First-principles data

LDA (VWN) gives Janus SnSSe [P3m1] (P3m1 order with 50% unlike pairs) (remark: doubtful: it includes the strain energy of another functional's geometry) an energy relative to the P3m1 order with 20% unlike pairs of 2.287 meV/atom.

PBEsol gives ordered Hf$_{0.8}$Zr$_{0.2}$N [I4/m] (+1.6% biaxial strain in the (001) plane) a density of states within about 0.2 eV of the Fermi level of 0.315 states/eV per atom, an energy relative to the unstrained cell of 11.93 meV/atom and a mean in-plane stress, positive in tension of 10.20 GPa.

PBEsol predicts that molybdenum mononitride (MoN) [P6$_3$/mmc] (+1.6% biaxial strain in the (0001) plane) has a lattice constant a of 2.877 Å, a lattice constant c of 11.20 Å, a density of 9.097 g/cm³, a mean distance to the nearest neighbour of 2.159 Å, a shortest distance from N to its first shell of neighbours of 2.145 Å and a longest distance from N to its first shell of neighbours of 2.200 Å. In experiments on unstrained MoN (hexagonal), the density is 9.18 g/cm³ (theoretical density).

PBEsol gives a free-standing 2D crystal of BiSbSe$_2$Te a mean electron effective mass of 0.10 electron masses.

PET-MAD-S 1.6 (machine-learned potential) predicts that CaLa$_2$Se$_4$ [I$\bar{4}$2d] has a volume of 26.6 Å³ per atom.

PBE gives K$_2$NaCl$_3$ [P$\bar{3}$m1] (+1.2% biaxial strain in the (0001) plane) an energy relative to the unstrained cell of 0.453 meV/atom and a mean in-plane stress, positive in tension of 0.354 GPa.

r²SCAN gives Ba$_2$ScNbO$_6$ [P4/mmm] (on the lattice of Sr2ScNbO6) a mean distance to the nearest neighbour of 2.142 Å and a mean distance from the Ba site to its 12 nearest neighbours of 2.875 Å.

PBEsol predicts that LaLuFe2O6 [R32] has a density of 8.061 g/cm³, a mean distance to the nearest neighbour of 1.999 Å, a lattice constant a of 5.392 Å, a lattice constant c of 12.80 Å and a mean distance from the Fe site to its 6 nearest neighbours of 1.933 Å.

PBE+D3(BJ) gives TiSnSe$_4$ [P3m1] (+2.25% uniaxial strain along [0001], other dimensions held) an energy relative to the unstrained cell of 1.132 meV/atom and a uniaxial stress, positive in tension of 0.750 GPa.

HSE06@PBE gives ordered Cd$_{0.75}$Zn$_{0.25}$S$_{0.25}$Se$_{0.75}$ [Cm] (+3% biaxial strain in the (001) plane, other dimensions held) a calculated band gap of 1.38 eV.

PBE+D3(BJ) gives InGaSeTe [P-6m2] (remark: doubtful: the gap is so narrow that the bands may be inverted) a hole mass (harmonic mean over directions) of 0.077 m_e.

MACE-MPA-0 (machine-learned potential) gives zinc-blende Si$_{0.5}$Ge$_{0.5}$ [F$\bar{4}$3m] a bulk modulus of 75 GPa.

GLLB-SC gives α-GaPO4 [P3121] (remark: doubtful) a hole mass (harmonic mean over directions) of 3.584 m_e.

AM05 gives PbZn$_4$Te$_5$ [R3m] (remark: doubtful: it includes the strain energy of another functional's geometry) a formation energy of -0.33 eV per atom.

GW (G0W0@LDA) gives ordered Sn$_{0.5}$Si$_{0.5}$O$_2$ [Cmmm] (+1% uniaxial strain along [100]) a calculated band gap of 3.74 eV.

PBEsol predicts that Li6NAs [P-6m2] has a formation energy of -0.44 eV per atom.

PBEsol gives CrTiCN [R3m] (on the lattice of VTiCN) (remark: doubtful) a net magnetic moment of 0.43 μB per atom.

PBE gives CsCuCl$_2$ [Cmcm] a mean electron effective mass of 0.36 electron masses.

PBEsol+D3 predicts that cubic perovskite AlBiO$_3$ (at 5 GPa) (remark: doubtful) has a hole mass (harmonic mean over directions) of 1.248 m_e.

PBEsol predicts that CrVCN [Pm] (on the lattice of CrHfCN) (remark: doubtful) has a net magnetic moment of 0.14 μB per atom.

SevenNet-l3i5 (machine-learned potential) gives tetracobalt nitride (Co$_4$N) [Pm$\bar{3}$m] (+2.4% uniaxial strain along [111]) an energy relative to the unstrained cell of 2.285 meV/atom and a uniaxial stress, positive in tension of 2.949 GPa.

PBE+D3 predicts that In5AlP6 [Cm] (-3% uniaxial strain along [001], other dimensions held) has a mean electron effective mass of 0.09 electron masses.

PBE predicts that ordered Cd$_{0.875}$Zn$_{0.125}$S$_{0.5}$Te$_{0.5}$ [R3m] (+2% uniaxial strain along [0001]) has an energy relative to the unstrained cell of 2.268 meV/atom and a uniaxial stress, positive in tension of 1.226 GPa.

revPBE+D3(BJ) gives PbCdSSe [R3m] (at 1 GPa) a calculated smallest direct gap of 1.023 eV.

LDA gives ordered Mg$_{0.5}$Cd$_{0.5}$S [P3m1] a calculated band gap of 1.87 eV.

PBE+D3(BJ) predicts that AgCu$_3$O$_2$ [R$\bar{3}$m] has a hole mass (harmonic mean over directions) of 0.494 m_e.

PET-OMat-S (machine-learned potential) gives Cu$_2$NiSn [F$\bar{4}$3m] (at 15 GPa) a volume of 12.6 Å³ per atom. When Cu2NiSn (Fm-3m) at ambient pressure is measured, the volume is 13.26 Å³/atom (diffraction).

PBEsol gives AgCuAl [Imm2] (+2% uniaxial strain along [001]) a density of states within about 0.2 eV of the Fermi level of 0.240 states/eV per atom and a mean Fermi velocity of 10.83 10⁵ m/s.

GFN1-xTB (tight binding) predicts that In$_2$Ga$_5$N$_7$ [I$\bar{4}$m2] (+1.6% biaxial strain in the (001) plane) has a volume of 14.2 Å³ per atom.

HSE06 predicts that a free-standing 2D crystal of manganese phosphorus trisulfide (MnPS$_3$) (remark: not the ground state) has a largest spin moment on one atom of 4.493 μB.

PBEsol predicts that TiNbN$_2$ [P4/mmm] (+1.6% uniaxial strain along [001]) has a volume of 10.1 Å³ per atom.

r²SCAN gives Cu6AlGe [Pmm2] (+1% biaxial strain in the (100) plane) a calculated band gap of 0.00 eV.